Simulation summary

Compound & Symmetry & System & Functional & Remark & Result & observed \\
\hline
LuTaSe4 & P2/c & - & MACE-MPA-0 (machine-learned potential) & without LO-TO splitting & highest zone-center phonon 210 cm⁻¹ & - \\
Ga$_{4}$In$_{2}$AuAgLa$_{2}$ & No. 5 & -1.6% biaxial strain parallel to (001) & r2SCAN meta-GGA & - & lowest optical phonon at the zone centre (negative if imaginary) 45.88 cm⁻¹ & - \\
HfK$_{2}$Cl$_{4}$Br$_{2}$ & No. 87 & fixed Rb$_{2}$HfCl$_{4}$Br$_{2}$ cell & r2SCAN meta-GGA & without LO-TO splitting & highest zone-center phonon 309 cm⁻¹ & - \\
Hf2CoCu & Fm-3m & - & r2SCAN meta-GGA & - & density 12.46 g/cm³; mean distance to the nearest neighbour 2.748 Å; lattice constant a 6.347 Å; mean distance from the Co site to its 8 nearest neighbours 2.748 Å & - \\
Ba$_{3}$Sb$_{2}$O$_{8}$ & No. 166 & +1.2% biaxial strain parallel to (0001) & r2SCAN meta-GGA & - & lowest optical phonon at the zone centre (negative if imaginary) -49.68 cm⁻¹ & - \\
AlRuZr$_{4}$N$_{2}$ & No. 187 & - & DFT (PBEsol) & - & volume 15.4 Å³ per atom & - \\
Mg2Bi2S4IBr & Cm & - & r2SCAN meta-GGA & - & density 5.307 g/cm³; mean distance to the nearest neighbour 2.618 Å; lattice constant a 12.98 Å; lattice constant b 3.979 Å; lattice constant c 9.722 Å; β of the conventional cell 92.48 ° & - \\
CsRbK2BeAs2 & R3m & - & B1WC & - & computed band gap 1.57 eV & - \\
Sr2TlInCl6 & R3 & - & G0W0+BSE & - & refractive index at 589 nm with excitons 1.922 & - \\
BiLaO$_{2}$I$_{2}$ & No. 99 & - & SevenNet-l3i5+D3(BJ) (machine-learned potential) & - & elastic constant C44 9.84 GPa; Poisson's ratio (Hill average) 0.249 & - \\
Hg2Mg2Se3Te & P-4m2 & - & WC & without LO-TO splitting & highest zone-center phonon 292 cm⁻¹ & - \\
SrTe3 & P4/mbm & - & GLLB-SC & doubtful: the cell's symmetry or starting geometry may have kept it from a lower structure & computed band gap 1.35 eV & - \\
AlAsSiS & No. 156 & fixed AlPSiS cell & r²SCAN0 & - & computed smallest direct gap 3.640 eV & - \\
Nb$_{4}$Zr$_{2}$C$_{3}$ & No. 164 & - & r2SCAN meta-GGA & - & volume 15.0 Å³ per atom & - \\
Bi$_{2}$Sr$_{2}$O$_{2}$S$_{3}$ & No. 12 & - & MACE-MPA-0+D3(BJ) (machine-learned potential) & - & bulk modulus 48 GPa & - \\
Hf2PdTe3Se3 & R3 & - & revTPSS & doubtful: it includes the strain energy of another functional's geometry & formation energy -0.81 eV per atom & - \\
Ti$_{2}$HfSi$_{6}$ & No. 21 & - & MS2 & - & volume 14.6 Å³ per atom & - \\
Mn$_{3}$CrMo$_{2}$ & No. 166 & -0.5% biaxial strain parallel to (0001) & DFT (PBEsol) & - & lowest optical phonon at the zone centre (negative if imaginary) 141.7 cm⁻¹ & - \\
indium bismuthide & No. 129 & +0.8% biaxial strain parallel to (001) & DFT (PBEsol) & without LO-TO splitting & highest zone-center phonon 114 cm⁻¹ & - \\
Al5P2As3 & Imm2 & - & PET-OMat-S+D3(BJ) (machine-learned potential) & - & formation energy -0.47 eV per atom & - \\
Os$_{2}$SrO$_{6}$ & No. 162 & biaxially strained by +1.5% in the (0001) plane, cell otherwise fixed & DFT-LDA & without LO-TO splitting & highest zone-center phonon 676 cm⁻¹ & - \\
ordered Hf$_{0.2}$Ti$_{0.8}$S$_{2}$ & No. 12 & +1.6% biaxial strain parallel to (001) & rVV10 & - & energy relative to the unstrained cell 3.190 meV/atom; mean in-plane stress, positive in tension 1.562 GPa & - \\
LuZnPO & R-3m & -2.4% uniaxial strain along [1-100] & DFT (PBEsol) & - & lowest optical phonon at the zone centre (negative if imaginary) 80.70 cm⁻¹ & - \\
Sc$_{6}$O & No. 162 & pressurized to 0.5 GPa & r2SCAN meta-GGA & - & change in volume -0.709 % & - \\
stannite HgCu$_{2}$SiTe$_{4}$ & No. 121 & ε_[100] = +1.6%, uniaxial & r2SCAN meta-GGA & without LO-TO splitting & highest zone-center phonon 347 cm⁻¹ & - \\
AlGaTeS & No. 156 & biaxially strained by -2.4% in the (0001) plane, cell otherwise fixed & DD-r²SCANH & - & computed smallest direct gap 1.941 eV & - \\
NbFeCoSi & F-43m & - & optB88-vdW & - & volume 12.7 Å³ per atom & - \\
In$_{4}$GeBi$_{2}$S & No. 121 & - & r2SCAN meta-GGA & - & lowest optical phonon at the zone centre (negative if imaginary) 32.81 cm⁻¹ & - \\
MnCuAs & No. 129 & -1% biaxial strain parallel to (001) & HSE06 hybrid DFT & not the ground state; doubtful: it relaxed to a cell whose proportions differ from the given one's by over 8% & magnetic moment 1.62 μB per atom & - \\
Zn4SSeTe2 & P3m1 & - & Stillinger-Weber (force field) & - & bulk modulus 86 GPa & - \\
ScVO4 & P2/c & - & DFT (PBEsol) & without LO-TO splitting & highest zone-center phonon 846 cm⁻¹ & ScVO4 (I41/a): highest zone-centre phonon = 826.1 cm⁻¹ (powder, Raman) \\
Ir3Rh & Pm-3m & - & DFT (PBEsol) & - & lowest optical phonon at the zone centre (negative if imaginary) 140.5 cm⁻¹ & - \\